{"formula": "spinel Ni3O4", "case": "neutral O vacancy, oxygen-rich environment", "xc": "r2SCAN", "ΔE_f [eV]": 2.65}
{"formula": "Li5GaGe2O8", "sg": "P21", "xc": "r2SCAN", "modulus of elasticity in shear [GPa]": 43, "Young's modulus E [GPa]": 109}
{"formula": "PtIn8(PF6)7F6", "sg": "P1", "case": "(001) surface", "xc": "r2SCAN", "remark": "perhaps lowered by a distortion", "specific surface energy [J/m2]": 0.14}
{"formula": "orthorhombic Cu3Ni", "sg": "Cmmm, #65", "xc": "r2SCAN", "remark": "the magnetic order is undecided", "largest site-resolved magnetic moment [μ_B]": 0.40, "saturation magnetisation μ_0M_s [T]": 0.09, "absolute DOS spin polarization at E_F [%]": 21, "energy of the lowest non-ferromagnetic order relative to the ferromagnetic state [meV per magnetic atom]": 0.0}
{"formula": "α-Al8Cr5 (10-11)", "xc": "RPBE", "E_ads(H) from RPBE [eV]": -0.62, "E_ads(N) from RPBE [eV]": -1.28, "RPBE adsorption energy difference E_ads(H) − E_ads(N) [eV]": 0.652}
{"formula": "zircon-type YAsO4", "measured": "highest zone-centre phonon 888 cm⁻¹ (powder, Raman)", "xc": "HSE06", "remark": "without LO-TO splitting", "highest-frequency Γ mode without LO–TO splitting [cm-1]": 903}
{"formula": "SC16 GaAs", "measured": "GaAs (F-43m): formation enthalpy -17 kcal/mol (298 K)", "xc": "r2SCAN+rVV10", "formation energy [eV per atom]": -0.29}
{"formula": "hexagonal Sn3Zr5Se", "sg": "P63/mcm, #193", "xc": "r2SCAN", "modulus of elasticity in shear [GPa]": 73, "Young's modulus E [GPa]": 181}